DFT results

[DFT (PBEsol)] Sr2BiNbO6 in R-3, No. 148, keeping the Ba2BiNbO6 lattice: frequency of the lowest Γ-point optical mode (negative values denote imaginary frequencies) = -77.14 cm-1, average electronic part of the relative permittivity = 5.917, zero-frequency electronic refractive index (directional average) = 2.433, signed birefringence (nε − nω) = -0.020
[DFT (r2SCAN)] TiCuGeSi in P4/nmm, No. 129: D(E) averaged from about 0.2 eV below to about 0.2 eV above EF = 0.489 states/eV per atom
[hybrid DFT (HSE06)] LuSBr in Pmmn, No. 59: calculated lowest direct band-gap energy E_dir = 3.837 eV
[DFT (PBEsol)] CoNi2Mn in R-3m, No. 166: polycrystalline longitudinal sound velocity = 6.716 km/s, transverse acoustic velocity vT in polycrystalline form = 3.679 km/s, ΘD (elastic) = 560.8 K
[r2SCAN+rVV10] HfSeTe in C2/m, No. 12 (remark: doubtful: the gap is so narrow that the bands may be crossed or inverted): calculated lowest direct band-gap energy E_dir = 0.316 eV
[PET-OMat-S (machine-learned potential)] NiCdGa in Amm2, No. 38: bulk elastic modulus = 86 GPa
[DFT (LDA)] Li2TlAsS4 in I-42m, No. 121 (remark: doubtful): me* = 0.77 m₀
[optB88-vdW] Pd2InAl in P4/mmm, No. 123: D(E) averaged from about 0.2 eV below to about 0.2 eV above EF = 0.339 states/eV per atom, Fermi-surface average of vF = 8.459 10⁵ m/s
[DFT (r2SCAN)] copper zinc tin selenide in I-42m, No. 121: highest phonon frequency at q = 0 for the cell used in the calculation = 227.6 cm-1
[GW (G0W0 from r2SCAN)] HfZr2GeO8 in Cmm2, No. 35: calculated lowest direct band-gap energy E_dir = 4.197 eV
[PET-OMat-S (machine-learned potential)] Ti3AuN in Pm-3m, No. 221: frequency of the lowest Γ-point optical mode (negative values denote imaginary frequencies) = 124.9 cm-1
[rev-vdW-DF2] Nb4Se7S in P3m1, No. 156 (remark: doubtful: it includes the strain energy of another functional's geometry): E_f = -0.87 eV atom⁻¹
[DFT (PBEsol)] HfNbO4 in I-4m2, No. 119: frequency of the lowest Γ-point optical mode (negative values denote imaginary frequencies) = 123.8 cm-1
[DFT (LDA)] diindium pentatelluride(I) (remark: doubtful: it includes the strain energy of another functional's geometry): E_f = -0.17 eV atom⁻¹; vs experiment: In2Te5 (phase not stated): formation enthalpy -175.3 kJ/mol (298.15 K)
[DFT (PBEsol)] CuAu-ordered copper aluminum sulfide (remark: without LO-TO splitting): top zone-centre optical mode = 450 cm-1; vs experiment: CuAlS2 (I-42d): highest zone-centre phonon 446 cm⁻¹ (single crystal, 300 K, Raman scattering)
[r2SCAN+rVV10] MgPb3Sn2Te6 in C2/m, at 2 GPa: calculated VBM–CBM gap = 0.61 eV